Computed values

| Crystal | Symmetry | Case | Theory | Remark | Result | expt. |
|---|---|---|---|---|---|---|
| intermetallic Mo2Pt3Pd | Pmm2 | +2% equibiaxial strain in (001) | PET-MAD-S 1.6 (machine-learned potential) | - | volume 15.5 Å³ per atom | - |
| TiSiC2 | P6_3mc | fixed HfSiC2 cell | r²SCAN | - | hole effective mass mh* harmonically averaged over directions 1.161 m₀ | - |
| intermetallic LaGa2 | P6/mmm | fixed YGa2 cell | PBEsol | - | incompressibility 118 GPa | - |
| marcasite-type ruthenium diantimonide | - | +2.4% biaxial (001) strain at constant perpendicular cell length | vdW-DF-C09 | doubtful: the gap is so narrow that the bands may be crossed or inverted | computed Eg 0.06 eV | unstrained RuSb2 (Pnnm): band gap = 0.3 eV (powder, 300 K, thermal activation of conductivity) |
| Cd4Zn4STe7 | Cm | - | MACE-MPA-0+D3(BJ) (machine-learned potential) | - | incompressibility 45 GPa | - |
| vanadium(IV) oxide(R) | - | antiferromagnetic order between adjacent (001) planes | LDA | - | density of states N(E) averaged over approximately EF ± 0.4 eV 0.783 states/eV per atom; maximum local spin moment 0.000 μ_B | - |
| mercury manganese telluride HgMnTe2 | P-3m1 | - | PBEsol | doubtful | lattice parameter along the a axis 3.631 Å; unit-cell parameter c 8.994 Å; ⟨dNN⟩ (Hg site, 8-fold coordination) 3.605 Å | - |
| Ge7Si3 | R3m | - | PBEsol | doubtful | conduction-band effective mass 0.13 m₀ | - |
| Hg2SSe | P3m1 | - | PBEsol | without LO-TO splitting | highest phonon wavenumber at q = 0 (without LO–TO splitting) 243 cm⁻¹ | - |
| indium aluminum oxide In3AlO6 | R3 | - | LDA | - | lattice parameter along the a axis 5.294 Å; unit-cell parameter c 13.93 Å; calculated density 6.889 g/cm³; average nearest-neighbor distance ⟨dNN⟩ 1.979 Å; d_min(In–first shell) 2.090 Å; longest In bond length in the first coordination shell 2.255 Å | - |
| gallium aluminum oxide GaAl3O6 | R-3 | uniaxial strain ∥ [0001]: +3% | PBEsol | - | volume 9.6 Å³ per atom | - |
| 6H-carborundum | P6_3mc | relaxed from P63mc | r²SCAN | - | computed Eg^dir 3.577 eV | SiC (3C, F-43m): smallest direct gap = 6.0 eV (298 K) |
| magnesium nitride Mg4N | Pm-3m | - | SevenNet-l3i5 (machine-learned potential) | - | softest optical mode frequency at q = 0 (negative if unstable) 183.6 cm⁻¹ | - |
| ZrS2 (zirconium(IV) sulfide) | Pca2_1 | uniaxial strain ∥ [100]: +0.75% | HSE06@PBE | - | computed Eg 1.85 eV | ZrS2 (P-3m1): band gap = 1.68 eV (n-type) |
| lithium magnesium antimonide Li2MgSb | P4/mmm | - | r²SCAN | - | softest optical mode frequency at q = 0 (negative if unstable) 138.4 cm⁻¹ | - |
| Rb2SCl3I3 | R3m | - | PBEsol | - | calculated density 3.808 g/cm³; average nearest-neighbor distance ⟨dNN⟩ 2.736 Å; lattice parameter along the a axis 7.611 Å; unit-cell parameter c 18.00 Å; ⟨dNN⟩ (S site, 3-fold coordination) 2.366 Å | - |
| intermetallic Sm3Co2In9 | C2/m | - | PBE | - | E_form -0.24 eV per atom | - |
| La2CrVO6 | R-3 | - | MACE-MPA-0 (machine-learned potential) | not the ground state; without LO-TO splitting | highest phonon wavenumber at q = 0 (without LO–TO splitting) 662 cm⁻¹ | - |
| WSiO4 | Pnna | - | PBEsol | - | density of states N(E) averaged over approximately EF ± 0.4 eV 0.359 states/eV per atom | - |
| CuBiSeCl2 | Cmcm | - | HSE06 | - | computed Eg^dir 1.700 eV | CuBiSeCl2 (Pnma): band gap = 1.33 eV (powder, 300 K, diffuse reflectance) |
| AlBNP | P3m1 | -3% biaxial strain in the (0001) plane, other dimensions held | PBE | without LO-TO splitting | highest phonon wavenumber at q = 0 (without LO–TO splitting) 871 cm⁻¹ | - |
| vanadium molybdenum carbide VMo3C2 | Pc | - | PET-OMAD-S (machine-learned potential) | - | E_form -0.30 eV per atom | - |
| Al5Sb4As | R3m | - | SevenNet-l3i5 (machine-learned potential) | - | softest optical mode frequency at q = 0 (negative if unstable) 33.00 cm⁻¹ | - |
| SnS2 (tin(IV) sulfide) | - | free-standing 2D crystal, ε_biax = +3% in plane | HSE06@PBE | - | E_vac − E_CBM 5.04 eV | - |
| Ti2CdPb | Pmmm | +1.5% biaxial strain in the (001) plane | PBE | - | lattice parameter along the a axis 3.131 Å; b lattice parameter 4.300 Å; unit-cell parameter c 6.027 Å; calculated density 8.502 g/cm³; average nearest-neighbor distance ⟨dNN⟩ 2.956 Å; d_min(Pb–first shell) 3.013 Å | - |
| InBi (indium monobismuthide) | Immm | uniaxial strain ∥ [100]: -1% | PBE | - | density of states N(E) averaged over approximately EF ± 0.2 eV 0.446 states/eV per atom; ⟨vF⟩ 11.68 10⁵ m/s | - |
| MnCr2O4 | F-43m | - | PBEsol | - | volume 10.4 Å³ per atom | MnCr2O4 (Fd-3m): volume = 10.72 Å³/atom (diffraction) |
| TaSbO5 | Pm | -0.8% equibiaxial strain in (100) | LDA | - | lattice parameter along the a axis 3.843 Å; b lattice parameter 3.782 Å; unit-cell parameter c 6.637 Å; calculated density 6.771 g/cm³; average nearest-neighbor distance ⟨dNN⟩ 1.907 Å; d_min(Sb–first shell) 1.892 Å | - |
| yttrium titanium sulfide YTiS3 | Pm-3m | - | PET-OMat-S (machine-learned potential) | without LO-TO splitting | highest phonon wavenumber at q = 0 (without LO–TO splitting) 445 cm⁻¹ | - |
| WMo3S4Te4 | P3m1 | - | rVV10 | - | volume 22.2 Å³ per atom | - |
| 2H delafossite copper(I) gallium oxide | - | +1.6% equibiaxial strain in (0001) | PBE | - | (0001) out-of-plane strain -0.652 % | - |
| GeC (germanium carbide) | P6_3/mmc | - | GFN1-xTB (tight binding) | doubtful: it relaxed to a cell whose proportions differ from the given one's by over 8% | volume 19.2 Å³ per atom | - |